Computed values

As measured, Al0.5In0.5P (alloy, F-43m) has a smallest direct gap of 2.61 eV (film, 6e+17 carriers per cm³, p-type cladding layer in laser structure, photoreflectance). According to LDA, CuPt-ordered AlInP2 (under an applied pressure of 2 GPa) has a calculated band gap of 1.21 eV.
At the revPBE level, tetragonal CuHf2LaO6 in P4/mmm, #123 (in the LaCuTi2O6 lattice) shows a calculated band gap of 1.11 eV.
At the PBE level, hexagonal Co4PbZn in P-6m2, #187 shows a calculated band gap of 0.00 eV.
At the PBE0 level, monoclinic Pb3S5SeSn3 in Cm, #8 (-3% isotropic strain within the (001) plane) shows a calculated band gap of 0.00 eV.
At the PBE level, orthorhombic BIn3P2Sb2 in Cmm2, #35 (under an applied pressure of 3 GPa) shows a calculated band gap of 0.00 eV.
At the HSE06 level, defect chalcopyrite Al2HgTe4 (under an applied pressure of 2 GPa) shows a calculated band gap of 1.78 eV.
As measured, unstrained MgAgSb (I-4c2) has a band gap of 0.16 eV (estimate from experiment). At the LDA level, MgAgSb in F-43m (+1.2% biaxial strain in the (001) plane) shows a calculated band gap of 0.00 eV.
At the PBEsol level, tetragonal FHHf2 in P-4m2, #115 (under an applied pressure of 6 GPa) shows a calculated band gap of 0.00 eV.